Simulation summary

## Hg$_2$Cd$_3$SeTe$_4$ (No. 160), (11$\bar{2}$0)-oriented surface, 4.5 Å thick film
GGA-PBEsol results
calculated E$_g$: 1.7 eV

## copper(II) hexafluorozirconate (CuZrF$_6$) (No. 12), (001)-oriented surface, 12.4 Å thick film
PBEsol+U results
calculated E$_g$: 2.3 eV

## IrNi2Sb6 (P-31m), (10-11) surface, 11.3 Å film
HISS results
calculated E$_g$: 0.0 eV

## CuNi (No. 166), (10$\bar{1}$1)-oriented surface, 6.4 Å thick film
HSE results
calculated E$_g$: 0.0 eV

## PdRh$_4$Ta$_5$ (No. 123), (101)-oriented surface, 8.4 Å thick film
HSE03 results
calculated E$_g$: 0.0 eV

## MoSSe (No. 160), sheet, layer count 1
optB88-vdW results
calculated E$_g$: 1.5 eV
experiment: MoSSe (P3m1): band gap 1.96 eV (film, 1 layer, 13 K, scanning tunnelling spectroscopy)

## In$_2$Ti$_5$Sb (No. 139)
HSE results
calculated E$_g$: 0.0 eV

## InNbO4 (C2/m), (001) surface, 13.3 Å film
HISS results
calculated E$_g$: 5.3 eV

## In$_3$P$_2$As (No. 9), (010)-oriented surface, 18.9 Å thick film
GGA-PBEsol results
calculated E$_g$: 0.7 eV

## SnInBa$_2$As (No. 11)
revPBE0 results
calculated E$_g$: 1.1 eV

## cadmium metagermanate (CdGeO$_3$) (No. 15)
PBEsol+D3(BJ) results
calculated E$_g$: 1.5 eV

## CuRh$_2$Mg$_3$ (No. 123)
PBEsol+DMFT results
calculated E$_g$: 0.0 eV